Q: What does PBEsol give for FeCd2 (Cmcm) (on the lattice of FeZn2) (remark: without LO-TO splitting)?
A: The top optical phonon is 346 cm-1.

Q: What does HSE06 give for defect chalcopyrite manganese selenogallate (-2.4% biaxial strain parallel to (001))?
A: The volume is 25.0 Å³/atom.
Experimentally, unstrained MnGa2Se4 (I-4) has a volume of 24.76 Å³/atom (diffraction).

Q: What does PBEsol give for tetragonal Rb₂AsOF₅ (I4mm) (-1% biaxial strain parallel to (110))?
A: The energy relative to the unstrained cell is 0.309 meV/atom and the mean in-plane stress, positive in tension is -0.284 GPa.

Task: estimate the HSE06 result for hexagonal zinc telluride (P6₄22) (+0.75% uniaxial strain parallel to [0001]).
Answer: lowest optical phonon at the zone centre (negative if imaginary) 50.88 cm⁻¹